Task: estimate the revM06 result for a neutral O vacancy in ZnO [Pbca] (32-atom cell).
Answer: theoretical largest energy gap near the Fermi level 4.473 eV and theoretical energy gap between occupied and unoccupied states 4.473 eV
In the lab, undoped ZnO (P63mc) shows a band gap of 3.37 eV (300 K).

Q: What does RS-DDH give for the O_i^0 defect in CsKS [P4/nmm, no. 129] (24-atom cell)?
A: The theoretical largest energy gap near the Fermi level is 4.264 eV and the theoretical energy gap between occupied and unoccupied states is 4.264 eV.

Task: estimate the rVV10 result for the v_H^0 defect in HPbOI [C2/m, no. 12] (32-atom cell).
Answer: theoretical largest energy gap near the Fermi level 2.141 eV and theoretical energy gap between occupied and unoccupied states 0.000 eV

Task: estimate the HSE06 hybrid DFT result for the S_Se defect (site 1 of 4) in GeSb4Se7 [P-3m1, no. 164] (1 in 21).
Answer: theoretical largest energy gap near the Fermi level 0.378 eV and theoretical energy gap between occupied and unoccupied states 0.378 eV

Task: estimate the HSE06 hybrid DFT result for Hf2TiO6 [P42/mnm].
Answer: theoretical largest energy gap near the Fermi level 4.338 eV and theoretical energy gap between occupied and unoccupied states 4.338 eV

Task: estimate the DD-r2SCANH result for the La_Y defect in Y6MoO12 [R-3, no. 148] (16.7% La).
Answer: theoretical largest energy gap near the Fermi level 4.544 eV and theoretical energy gap between occupied and unoccupied states 4.544 eV

Q: What does r2SCAN meta-GGA give for the Nb_Mo defect in ordered W0.75Mo0.25S0.75Se1.25 [Pm, no. 6] (1 in 4)?
A: The theoretical largest energy gap near the Fermi level is 0.996 eV and the theoretical energy gap between occupied and unoccupied states is 0.000 eV.

Q: What does HSE06 hybrid DFT give for the Y_Mg defect in wurtzite MgTe (1 in 24) (remark: doubtful: the k-mesh, or the interpolation on it, may be too coarse)?
A: The theoretical largest energy gap near the Fermi level is 3.061 eV and the maximum site-projected spin moment is 0.013 μB.
Experiment gives undoped MgTe (β, wurtzite, P63mc) a band gap of 3.49 eV (direct).

Q: What does HSE06 hybrid DFT give for the Au_Cs^0 defect in ordered Cs0.5K1.5AuSb [Pm, no. 6] (32-atom cell)?
A: The theoretical largest energy gap near the Fermi level is 1.313 eV and the theoretical energy gap between occupied and unoccupied states is 1.313 eV.

Q: What does PBE0 give for Cr2TiO4 [C2/c, no. 15]?
A: The theoretical largest energy gap near the Fermi level is 3.699 eV, the theoretical energy gap between occupied and unoccupied states is 3.699 eV and the maximum site-projected spin moment is 3.174 μB.

Task: estimate the vdW-DF2 result for Cs2KRhF6 [Fm-3m, no. 225].
Answer: theoretical largest energy gap near the Fermi level 2.333 eV and theoretical energy gap between occupied and unoccupied states 2.333 eV

Q: What does HSE03 give for Re substituting for V in zircon-type ScVO4 [I41/amd] (1 in 8)?
A: The theoretical largest energy gap near the Fermi level is 2.574 eV, the theoretical energy gap between occupied and unoccupied states is 1.367 eV, the total spin magnetic moment of the cell is 2 μB and the maximum site-projected spin moment is 0.885 μB.
Experimentally, undoped ScVO4 (I41/amd) has an optical gap of 3.49 eV (77 K, lowest band of the luminescence excitation spectrum).

Task: estimate the vdW-DF-C09 result for the Cl_O defect (site 4 of 4) in LiInW2O8 [C2/c, no. 15] (1 in 32).
Answer: theoretical largest energy gap near the Fermi level 2.886 eV and theoretical energy gap between occupied and unoccupied states 0.162 eV

Q: What does HSE06 hybrid DFT give for BeCd3Zn2Te6 [P1, no. 1]?
A: The theoretical largest energy gap near the Fermi level is 2.111 eV and the theoretical energy gap between occupied and unoccupied states is 2.111 eV.

Task: estimate the LC-ωPBE result for Se18S8I [P1] (close pair).
Answer: theoretical largest energy gap near the Fermi level 6.358 eV and theoretical energy gap between occupied and unoccupied states 6.358 eV

Task: estimate the DD-r2SCANH result for CrAsSe [Pca21].
Answer: theoretical largest energy gap near the Fermi level 1.338 eV, theoretical energy gap between occupied and unoccupied states 1.338 eV and maximum site-projected spin moment 3.109 μB

Task: estimate the AK13 result for ordered Sc0.375In0.375Al0.25N [C2, no. 5].
Answer: theoretical largest energy gap near the Fermi level 2.511 eV and theoretical energy gap between occupied and unoccupied states 2.511 eV

Q: What does r2SCAN+rVV10 give for NaLiSeO4 [I-4, no. 82]?
A: The theoretical largest energy gap near the Fermi level is 4.838 eV and the theoretical energy gap between occupied and unoccupied states is 4.838 eV.

Task: estimate the HSE12 result for ordered Cd0.4Zn0.6Se [R3m, no. 160].
Answer: theoretical largest energy gap near the Fermi level 2.054 eV and theoretical energy gap between occupied and unoccupied states 2.054 eV

Q: What does TASK give for the Br_O defect (site 4 of 4) in ordered Sr0.5Ca0.5TiO3 [Pmc2_1, no. 26] (1 in 24)?
A: The theoretical largest energy gap near the Fermi level is 3.068 eV and the theoretical energy gap between occupied and unoccupied states is 0.000 eV.

Q: What does HSE06 hybrid DFT give for the Li_Ge defect (next to 3 Se and 3 Te) in ordered Sn0.5Ge0.5Se0.25Te0.75 [R3m, no. 160] (1 in 8)?
A: The theoretical largest energy gap near the Fermi level is 0.392 eV and the theoretical energy gap between occupied and unoccupied states is 0.000 eV.

Q: What does TASK give for Na substituting for Ga in zinc-blende GaP [F-43m] (25% Na)?
A: The theoretical largest energy gap near the Fermi level is 1.765 eV and the theoretical energy gap between occupied and unoccupied states is 1.765 eV.
Measurements on undoped GaP (sphalerite, F-43m) find a band gap of 2.24 eV (298 K).

Q: What does DD-RSH-CAM give for a neutral Ge interstitial in KGeCl3 [P-1] (30-atom cell)?
A: The theoretical largest energy gap near the Fermi level is 4.151 eV and the theoretical energy gap between occupied and unoccupied states is 4.151 eV.

Task: estimate the DFT-LDA result for the v_Cd^0 defect (site 1 of 6) in Cd6S4SeTe [P3m1, no. 156] (36-atom cell) (remark: doubtful: the moment doesn't fit the electron count, so bands are partly filled on this k-mesh).
Answer: theoretical largest energy gap near the Fermi level 0.443 eV and theoretical energy gap between occupied and unoccupied states 0.000 eV

Task: estimate the DD-RSH-CAM result for the Al_Ga defect in AgGaO2 [Pna2_1, no. 33] (1 in 8).
Answer: theoretical largest energy gap near the Fermi level 3.093 eV and theoretical energy gap between occupied and unoccupied states 3.093 eV
In experiments on undoped AgGaO2 (β, Pna21), the band gap is 2.1 eV.

Q: What does HSE06+D3(BJ) give for Br substituting for Cl (site 3 of 3) in AtCl3 [Cmc21] (1 in 24)?
A: The theoretical largest energy gap near the Fermi level is 2.347 eV and the theoretical energy gap between occupied and unoccupied states is 2.347 eV.

Q: What does RS-DDH give for Sr2GeO4 [Fddd, no. 70]?
A: The theoretical largest energy gap near the Fermi level is 6.612 eV and the theoretical energy gap between occupied and unoccupied states is 6.612 eV.

Q: What does HSE06 hybrid DFT give for the Be_Mg^0 defect in MgBeZn2O4 [I-42m, no. 121] (40-atom cell)?
A: The theoretical largest energy gap near the Fermi level is 3.919 eV and the theoretical energy gap between occupied and unoccupied states is 3.919 eV.

Task: estimate the DFT (PBEsol) result for the O_N defect in NH4At [P-43m, no. 215] (1 in 8).
Answer: theoretical largest energy gap near the Fermi level 1.947 eV and theoretical energy gap between occupied and unoccupied states 0.000 eV

Q: What does DD-PBE0 give for NaCa2AgBr6 [R3, no. 146]?
A: The theoretical largest energy gap near the Fermi level is 5.616 eV and the theoretical energy gap between occupied and unoccupied states is 5.616 eV.

Task: estimate the r2SCAN+D3(BJ) result for the Cu_Zn defect in wurtzite-kesterite Ag2ZnSiS4 (1 in 4).
Answer: theoretical largest energy gap near the Fermi level 1.991 eV and theoretical energy gap between occupied and unoccupied states 0.000 eV
When undoped Ag2ZnSiS4 (monoclinic, Pc) is measured, the band gap is 3.28 eV (direct).

Task: estimate the r2SCAN meta-GGA result for Sb substituting for Te (site 2 of 2) in BaAg2Te2 [Pnma] (1 in 16).
Answer: theoretical largest energy gap near the Fermi level 0.979 eV and theoretical energy gap between occupied and unoccupied states 0.000 eV